## RuCoNi2Si8 in Cmmm, +2.25% biaxial strain in the (001) plane, other dimensions held
DFT-PBE results
electronic density of states near the Fermi level (within about 0.4 eV): 0.296 states/eV per atom
strain energy: 13.45 meV/atom
mean biaxial stress (tension positive): 6.835 GPa

## CoPt2Ni in No. 47, (001) plane strained biaxially by -1.5%
DFT (LDA) results
computed band gap: 0.00 eV

## MgZn5O6 in R3, +2% biaxial strain in the (0001) plane
HSE06@PBE results
computed minimum direct band gap: 2.783 eV

## Ga2SbBr in No. 8
HSE06@PBE results
computed minimum direct band gap: 1.018 eV

## Hf2Zr3N5 in No. 12
DFT-PBEsol results
shortest N–neighbor distance in the first coordination shell: 2.227 Å
first-shell N bond distance (max.): 2.301 Å

## GeSi5C6 in No. 156
GFN1-xTB (tight binding) results
mean atomic volume: 11.4 Å^3/atom

## CoPdNi2 in No. 25, (010) plane strained biaxially by +1.2%
DFT-PBEsol results
first-shell Ni bond distance (max.): 2.701 Å
lattice strain Δd/d0 of the (010) planes: -0.962 %

## ScRh6C2Se2 in Pm
BLYP results
electronic density of states near the Fermi level (within about 0.4 eV): 0.717 states/eV per atom

## TiNb2Mo3Co7 in R3m
DFT-r2SCAN results
remark: doubtful
mean atomic volume: 13.3 Å^3/atom

## BaCaRe2H18 in No. 164, +3.6% strain applied along the [0001] axis
DFT-PBE results
lattice parameter a: 4.995 Å
length of lattice vector c: 9.607 Å
D_calc: 4.543 g/cm3
nearest-neighbor distance averaged over all atoms: 1.787 Å
shortest H–neighbor distance in the first coordination shell: 1.672 Å
first-shell H bond distance (max.): 2.110 Å

## hcp palladium
DFT-PBEsol results
minimum optical phonon frequency ω_min at the Γ point (imaginary modes negative): 71.88 cm⁻¹

## PbZrO3 in Amm2, +1.6% biaxial strain in the (001) plane, other dimensions held
HSE06@PBE results
computed minimum direct band gap: 3.970 eV

## ThAu in No. 63
DFT-PBEsol results
electronic density of states near the Fermi level (within about 0.2 eV): 1.039 states/eV per atom
average Fermi velocity: 3.310 10⁵ m/s
modulus of rigidity (Hill average): 25.47 GPa
E_Hill: 70.54 GPa
Poisson's ratio from the Hill-averaged bulk and shear moduli: 0.385
polycrystalline longitudinal sound velocity: 3.098 km s⁻¹

## silver in No. 139
PET-OMat-S (machine-learned potential) results
mean atomic volume: 17.9 Å^3/atom
lab value: Ag (Fm-3m): volume 17.06 Å³/atom (diffraction)

## Cs2Ni3CrF12 in R-3m
PBE+U results
net spin moment: 0.44 μB per atom

## BiAl3O6 in No. 146
SevenNet-0 (machine-learned potential) results
remark: without LO-TO splitting
highest optical phonon frequency at Γ: 730 cm⁻¹

## BaSnZr2O6 in No. 123, cell parameters taken from BaSnTi2O6
DFT-PBEsol results
nearest-neighbor distance averaged over all atoms: 2.127 Å
average nearest-neighbor distance at the 6-coordinate Zr site: 1.970 Å

## GeSiN2O in No. 4, under biaxial strain of +3% in the (100) plane, other dimensions fixed
HSE06@PBE results
computed minimum direct band gap: 4.519 eV

## PbSnO3 in Pm-3m, on the lattice of PbTiO3
PBEsol+U+SOC results
computed minimum direct band gap: 2.663 eV
lab value: unstrained PbSnO3 (Fd-3m): band gap 2.8 eV (powder, UV-vis diffuse reflectance)

## Ba2Te3 in No. 109
DFT-PBE results
mean atomic volume: 39.8 Å^3/atom

## Sr2GaTaN4 in No. 99
MACE-MPA-0+D3(BJ) (machine-learned potential) results
formation energy: -1.04 eV/atom

## Ga4TeSeS2 in P3m1
PBE+D3(BJ) results
C13: 10.66 GPa
C33: 37.91 GPa
C44: 10.23 GPa

## FeCo3 in Cmmm, -2.4% biaxial strain in the (001) plane
DFT (LDA) results
remark: doubtful
mean atomic volume: 9.4 Å^3/atom

## Zn2GeSiN4 in No. 4
DFT (LDA) results
D_calc: 5.664 g/cm3
nearest-neighbor distance averaged over all atoms: 1.830 Å
lattice parameter a: 5.307 Å
b-axis length: 5.065 Å
length of lattice vector c: 6.271 Å
lattice parameter β (conventional cell): 90.26 °

## AuCu3Sn4 in No. 12
DFT-r2SCAN results
electronic density of states near the Fermi level (within about 0.2 eV): 0.298 states/eV per atom

## CuPt-ordered In2AsSb in R3m
WC results
mean atomic volume: 31.8 Å^3/atom

## Ba3Ti2SnO9 in No. 123
DFT (LDA) results
remark: doubtful: it includes the strain energy of another functional's geometry
formation energy: -3.17 eV/atom

## Nb2TiC3 in P-3m1
revPBE results
remark: doubtful: it includes the strain energy of another functional's geometry
formation energy: -0.72 eV/atom

## Fe2SSe in No. 11
DFT (LDA) results
remark: doubtful: it includes the strain energy of another functional's geometry
formation energy: -0.23 eV/atom

## KMgNiO6I in No. 149, (0001) plane strained biaxially by +1.2%
HSEsol results
net spin moment: 0.20 μB per atom

## CaSnO2S in No. 123
DFT-PBEsol results
remark: without LO-TO splitting
highest optical phonon frequency at Γ: 689 cm⁻¹

## Cs2NaInI6 in P4/mmm
PET-OMAD-S (machine-learned potential) results
minimum optical phonon frequency ω_min at the Γ point (imaginary modes negative): -53.73 cm⁻¹